Computed values

Sc17CO6N10 (C2/m) by r2SCAN => Young's modulus E 371 GPa
LiSi3B2 (Cm), spin-orbit: if heavy by r2SCAN => Allen–Dynes logarithmic average frequency 28.8 meV, clean-limit λL (r2SCAN, SOC-corrected where applicable) 68 nm, coherence length ξ of the defect-free superconductor from r2SCAN, with any correction for spin-orbit interaction 41 nm, relative width of the superconducting gap distribution on the Fermi surface in r2SCAN, with any spin-orbit coupling correction 40 %, λ⟨ω²⟩ (r2SCAN, with any SOC correction) 1347 meV²
NiGe(BO3)2 (R-3), temperature: 300 by Boltzmann equation in PET-OMat, on a structure that the potential relaxed and DFT didn't (remark: without scattering by spins) => mean lattice thermal conductivity κL at 300 K (BTE, machine learning potential) 15.78 W/(m·K), MLIP-BTE lattice thermal conductivity κL in the best-conducting direction at 300 K 17.18 W/(m·K), min. principal κL (300 K, BTE, MLIP) 12.98 W/(m·K), ratio of κL along the most conductive direction to that along the least conductive at 300 K (Boltzmann transport, ML interatomic potential) 1.32, average lattice thermal conductivity without isotope scattering at 300 K from the Boltzmann transport equation with a machine-learned interatomic potential 16.29 W/(m·K), lattice contribution to the a-axis thermal conductivity at 300 K (MLFF + BTE) 17.18 W/(m·K)
ScSnSbO6 (Cmmm) by r2SCAN => volume per atom 12.0 Å^3/atom
TlInO2 (R-3m) by r2SCAN+rVV10 => G-modulus 43 GPa, Young's modulus E 114 GPa
LuBi3O6 (P31c), (10-11)-oriented surface by r2SCAN => γ_surf 0.20 J/m²
trifluorosulfonium tetrafluoroborate ((SF3)(BF4)) (P2_13) by r2SCAN+rVV10 => G-modulus 7 GPa, Young's modulus E 17 GPa
MgZn2O3 (P6_3mc) by r2SCAN => crystallographic density Dx 4.76 g/cm3, energy relative to the most stable decomposition products 36 meV/atom, cohesion energy 4.24 eV/atom
cubic Laves phase YCo2 (Fd-3m) by r2SCAN => volume per atom 15.4 Å^3/atom; vs experimental value: volume 15.65 Å³/atom (diffraction)
HfTeSe (P3m1), temperature: 300, bands: hse06 by Boltzmann transport with scattering in proportion to the density of states (r2SCAN's bands fitted to HSE06's, with spin-orbit coupling) => undoped Seebeck coefficient at 300 K (scattering rate proportional to the DOS) 227 uV/K
arsenic trisulfide (As2S3) (C2) by HSE06 => theoretical energy gap 2.01 eV; vs experimental value: As2S3 (amorphous): optical gap 2.35 eV
MgZn7Te8 (F-43m) by r2SCAN+rVV10 => total magnetic moment per atom 0.00 μB/atom
W4NiP5 (P6_3/mmc) by Meep, on r2SCAN => WGP extinction ratio at 365 nm 34.1 dB, wire-grid transmittance T at λ = 365 nm 64 %
La4CON2 (I4/mmm) by PBEsol => crystallographic density Dx 6.94 g/cm3, energy relative to the most stable decomposition products 134 meV/atom, D(EF) 0.32 per eV per atom
Sr3PbS4 (Pm-3m) by r2SCAN+rVV10, averaged at 300 K => average effective mass of holes 0.19 m0
HfSnO4 (P2/c) by r2SCAN => phonon thermal conductivity κph in the direction where it is highest, from the Boltzmann equation with r2SCAN at 300 K 18.75 W/(m·K)
Zn2BeS3 (Imm2), temperature: 300 by Boltzmann equation in PET-MAD, on a structure that the potential relaxed and DFT didn't => coherence (tunnelling) conductivity normalised to total κL at 300 K (BTE, MLIP force constants) 0.36 %, relative weight of the four-phonon channel in the scattering of phonons that carry heat, from MLIP-based Boltzmann transport at 300 K 7.9 %, phonon mean-free-path at a normalised accumulated thermal conductivity of 0.5 at 300 K (Peierls–Boltzmann equation, ML interatomic potential) 204.2 nm, lattice contribution to the a-axis thermal conductivity at 300 K (MLFF + BTE) 24.68 W/(m·K), BTE-calculated LTC along the b axis at 300 K using a machine-learning force field (MLFF) 17.28 W/(m·K), MLIP-based BTE lattice thermal conductivity along c at 300 K 19.02 W/(m·K)
Cu2Pa4O11 (C222_1) by r2SCAN+U => crystallographic density Dx 7.47 g/cm3
famatinite InGa3As4 by DD-r2SCANH with spin-orbit coupling => theoretical energy gap 0.89 eV; vs experimental value: In0.25Ga0.75As (alloy, F-43m): band gap 1.18 eV (film, strained on GaAs, optical measurement)
TlBaLaSi3O9 (Cc), (110)-oriented surface by r2SCAN => γ_surf 0.68 J/m²
Ti4ON4 (I4/m), wavelength: 555, thickness: 200 by PBEsol, from the optical spectrum => Drude plasma energy ħω_p 4.58 eV
W2Si3As3SeS3 (R3), (0001) surface by r2SCAN+D4 => γ_surf 0.12 J/m²
ScZrC2 (R-3m) by r2SCAN => crystallographic density Dx 5.13 g/cm3, energy relative to the most stable decomposition products 138 meV/atom, cohesion energy 6.90 eV/atom, D(EF) 0.48 per eV per atom
Te3S (P3_121) by r2SCAN+rVV10 => crystallographic density Dx 5.48 g/cm3, energy relative to the most stable decomposition products 24 meV/atom, cohesion energy 2.62 eV/atom